Calculated properties

Crystal & Space group & System & Theory & Remark & Result & observed \\
\hline
LaTiO2S & P4/mmm & at 8 GPa & LDA & - & theoretical band gap 0.0 eV & - \\
rhombohedral CrNb2Hf2C5 & R3m & - & GGA-PBEsol & - & D(E) averaged from about 0.2 eV below to about 0.2 eV above EF 0.429 states/eV per atom; spin polarization ratio near the Fermi energy 22.86 %; largest local magnetic moment (spin contribution) 1.444 Bohr magnetons & - \\
ZrTiO4 & C2/m & +1.5% biaxial strain in the (010) plane, other dimensions held & GGA-PBEsol & without LO-TO splitting & maximum zone-center phonon frequency (no LO-TO splitting) 807 cm-1 & unstrained ZrTiO4 (alloy, Pbcn): highest zone-centre phonon 799 cm⁻¹ (Raman spectroscopy) \\
BAl2AsSb2 & Cm & - & GGA-PBEsol & - & average volume per atom 23 Å^3/atom & - \\